Li6Yb(BO3)3 (P21/c): calculated and measured properties

### Volume
| source | value | notes |
|---|---|---|
| experiment | 9.71 Å³/atom | diffraction |
| r2SCAN | 9.69 Å³/atom | calculated |